formula; symmetry; system; experimental value; theory; remark; volume [Å³ per atom]
CoAg; R-3m; -; -; DFT (LDA); -; 13.3
Li4YVO6; C2; -; -; DFT-PBE; -; 9.8
eta-AuSn4; Ccce; (010) in-plane biaxial strain of +0.75%; unstrained AuSn4 (Aea2): volume 24.84 Å³/atom (diffraction); DFT-PBEsol; -; 25.0
Li2Sr2Mg2O5; P-3m1; -; -; PBE+D3(BJ); -; 11.7
LiNiP2O7; C2; (100) in-plane biaxial strain of -1.6%; -; DFT-r2SCAN; -; 9.8
ordered MoS1.5Te0.5; Imm2; -; -; MACE-MPA-0+D3(BJ) (machine-learned potential); -; 19.5
LiLaW2O8; I-4; -; -; DFT-PBEsol; -; 13.2
HfTiC; R3m; +0.5% biaxial strain in the (0001) plane; -; MACE-MPA-0 (machine-learned potential); -; 14.8
Al2NP; R3m; (11-20) in-plane biaxial strain of +2%; -; DFT (LDA); -; 15.0
Ru4Rh2CoNiAl8; Cmmm; -; -; SevenNet-l3i5 (machine-learned potential); -; 13.3
Cu6TaVSe8; P-4m2; (001) in-plane biaxial strain of -1%; -; DFT-PBEsol; -; 21.1
Na2NiO2; Immm; -; Na2NiO2 (Cmc21): volume 11.84 Å³/atom (diffraction); DFT (LDA); -; 11.6
Nb2CO; P3m1; -; -; DFT-PBE; -; 13.8
VSnPtSe6; P3m1; +1% axial strain in the [11-20] direction; -; rev-vdW-DF2; -; 22.6
FeF3; Pm-3m; (001) in-plane biaxial strain of -0.8%; unstrained FeF3 (R-3c): volume 12.98 Å³/atom (diffraction); DFT-r2SCAN; -; 14.2
matlockite-type BiOCl; -; -; volume 18.49 Å³/atom (293 K, diffraction); MACE-MPA-0 (machine-learned potential); doubtful: it relaxed to a cell whose proportions differ from the given one's by over 8%; 20.3